* BaRu2Al9 (P6/mmm), (20-21)-oriented surface: r2SCAN surface energy γ 1.29 J/m^2
* Sb(SO4)F3 (P213): r²SCAN+rVV10 crystallographic density D_x 3.66 g/cm3, formation energy with respect to competing phases -58 meV atom⁻¹, cohesion energy 4.01 eV per atom
* Pd5Pb (P6/mmm), (10-13)-oriented surface: r2SCAN (remark: perhaps lowered by a distortion) surface energy γ 0.87 J/m^2
* Cu(HSO4)2 (P21/c), (011) surface: r²SCAN+U+rVV10 IP 8.73 eV
* K8H3O (R-3m): r²SCAN+rVV10 net magnetization 0.00 Bohr magnetons per atom
* NiGe2 (Fm-3m): r2SCAN volume per atom 15.3 Å³/atom
* Ag4Mg8ZnAl3Te16 (P1): r2SCAN bulk elastic modulus 41 GPa
* TlZn2RhSe4 (R-3m): r2SCAN modulus of rigidity (G) 31 GPa, Young's modulus of elasticity 80 GPa
* K2BiInS4 (P2/c), (121) surface: r²SCAN+rVV10 surface energy γ 0.35 J/m^2
* Tl2TeO3 (P-1): r2SCAN volume per atom 21.7 Å³/atom [observed: Tl2TeO3 (Pban): volume 20.17 Å³/atom (298 K, diffraction)]
* CoCu3Al4 (P4/mmm): r2SCAN transport spin polarisation P_t (negative for minority spin) 0.00 %, smallest unscreened plasma frequency for any polarisation direction 3.06 eV, largest plasma energy ħω_p along any direction 5.90 eV, ρλ product 17.4 10⁻¹⁶ Ω m², best-axis resistivity scaling figure of merit ρ_0 × λ 13.7 10⁻¹⁶ Ω m², ρλ figure of merit along the least favorable axis 38.1 10⁻¹⁶ Ω m²
* La7C54 (P-31m): r²SCAN+rVV10 net magnetization 0.00 Bohr magnetons per atom
* KWO3 (P63/mmc): r2SCAN modulus of rigidity (G) 71 GPa, Young's modulus of elasticity 185 GPa
* Nb2Ru3Ge2 (R3m), (11-20)-oriented surface: r2SCAN work function φ 4.31 eV
* Ca11Al14O32 (C2), (100)-oriented surface: r2SCAN (remark: perhaps lowered by a distortion) surface energy γ 1.69 J/m^2
* TaMo13As (P4/nmm): r2SCAN ΔH_f -0.04 eV per atom